First-principles data

## Au9 In2 La3 in Immm
DFT (r2SCAN) results
ρ_calc: 12.76 g/cm^3
E_hull (compound itself excluded from the hull): 43 meV/atom
energy of cohesion: 4.05 eV per atom
electronic density of states at the Fermi level N(E_F): 0.44 per eV per atom

## Bi1 Br4 Li1 in C2/m
r²SCAN+D4 results
theoretical E_gap: 2.65 eV

## Co1 Li1 Sn4 in I4/mcm
r²SCAN+rVV10 results
average volume per atom: 19.8 Å³ per atom

## orthorhombic AgGaS2, neutral Ag vacancy defect
DFT (r2SCAN) results
M_tot(with vacancy) − M_tot(pristine): 0.00 Bohr magnetons

## Li1 O4 Si1 Tm1 in Pnma
hybrid DFT (HSE06) results
average volume per atom: 11.7 Å³ per atom

## Cr1 Sb2 Zr5 in I4/mcm, (100)-oriented surface
RPBE results
RPBE-calculated nitrogen adsorption energy ΔE_N*: -1.89 eV

## Ga2 Nb3 in P4/mbm
r²SCAN+rVV10 results
elongation of the equilibrium morphology: 1
equilibrium crystal shape (ECS) flatness: 1.002
area fraction of the dominant facet family in the Wulff shape: 49 %
weighted surface energy of the Wulff shape: 2.62 J m⁻²
formation energy of a 5 nm nanoparticle: -0.124 eV per atom
sphericity of the Wulff shape: 0.96

## Ni5 Si3 Th1 in Pnma, (100)-oriented surface
the study of adsorption in HSE06+D4 (starting from r²SCAN's structures) results
E_ads(H) from HSE06+D4: -0.83 eV
CO adsorption energy (HSE06+D4): -2.059 eV
HSE06+D4 adsorption energy difference ΔE_H* − ΔE_CO*: 1.23 eV

## N1 Sn3 Zr5 in P63/mcm
a learned potential, on slabs that it relaxed and DFT didn't results
mean surface energy γ of the equilibrium morphology (slabs relaxed by ML force field, not by DFT): 1.79 J m⁻²
percentage area of the dominant form in the equilibrium habit, from slabs optimised with a machine-learned interatomic potential and not DFT: 39.3 %
flatness of the Wulff polyhedron based on surface slabs relaxed only with a machine-learned force field: 1.04
Wulff shape elongation (MLIP-relaxed slabs, no DFT relaxation): 1
Wulff shape sphericity (MLIP-relaxed slabs, no DFT relaxation): 0.97

## Al1 Cu1 Ge1 Se4 in I-4
r²SCAN+rVV10 results
ΔH_f: -0.56 eV per atom

## La5 Sb4 Te1 in Immm
DFT (r2SCAN) results
average volume per atom: 35.1 Å³ per atom

## B4 Fe3 Gd1 O12 in P3121
r²SCAN+U results
average volume per atom: 10.0 Å³ per atom
expt.: volume 9.90 Å³/atom (90 K, diffraction)

## Ca1 F6 Lu1 Na1 in P3
r²SCAN+U, at the ground state's structure results
predicted Ce³⁺ 5d level position below the host CBM: 1.04 eV

## pyrochlore Hg2Nb2O7
hybrid DFT (HSE06) results
theoretical smallest direct gap: 2.63 eV

## Ge3 Rh5 in Pbam, (100)-oriented surface
DFT (r2SCAN) results
electron work function: 4.51 eV

## B2 ScZn in Pm-3m
DFT (PBEsol) results
ΔH_f: -0.39 eV per atom
expt.: formation enthalpy -83 kJ/mol, or -0.4301 eV/atom (298 K, high-temperature direct synthesis calorimetry)